DFT-HSE06 run on WRu2Ni [P4/mmm] finished: volume = 13.1 Å³ per atom
DFT-PBEsol run on GeO2 [I41/amd] finished: shear modulus (Hill average) = 89.31 GPa, Young's modulus (Hill average) = 230.3 GPa, elastic constant C11 = 346.2 GPa, elastic constant C12 = 86.68 GPa, elastic constant C13 = 131.0 GPa [observed: GeO2 (amorphous, vitreous): shear modulus 18.1 GPa (298 K), Young's modulus 43.3 GPa (298 K)]
DFT-r2SCAN run on Ti2Co3Al [P4/mmm, tetragonal] finished: volume = 12.7 Å³ per atom
DFT-PBEsol run on GaAl4BAs6 [Cm, monoclinic] (remark: doubtful) finished: static permittivity = 12.9
DFT (LDA) run on H2InBr5 [P1] finished: calculated smallest direct gap = 2.496 eV
DFT-PBEsol run on BeCdPo2 [Pmn2_1, orthorhombic] finished: volume = 30.3 Å³ per atom
DFT (LDA) run on ordered Hf0.5Zr0.5V5 [C2/m, monoclinic], +1.6% biaxial strain in the (001) plane finished: calculated band gap = 0.00 eV
DFT-HSE06 run on Cs4Rb2PAs [P-6m2, hexagonal] finished: calculated smallest direct gap = 0.740 eV
GFN1-xTB (tight binding) run on NbWSe4 [P2/m, monoclinic] finished: lowest optical phonon at the zone centre (negative if imaginary) = -126.1 cm⁻¹
PET-OMat-S (machine-learned potential) run on ScRh3 [Pm-3m, cubic] finished: volume = 15.1 Å³ per atom [observed: volume 14.93 Å³/atom (diffraction)]
HSEsol run on AuAs [I4/mmm], on the lattice of AuSb finished: density of states within about 0.2 eV of the Fermi level = 0.330 states/eV per atom, mean Fermi velocity = 10.12 10⁵ m/s
DFT-r2SCAN run on TaMoW2 [P2/m, monoclinic] finished: resistivity at 300 K = 4.5 μΩ cm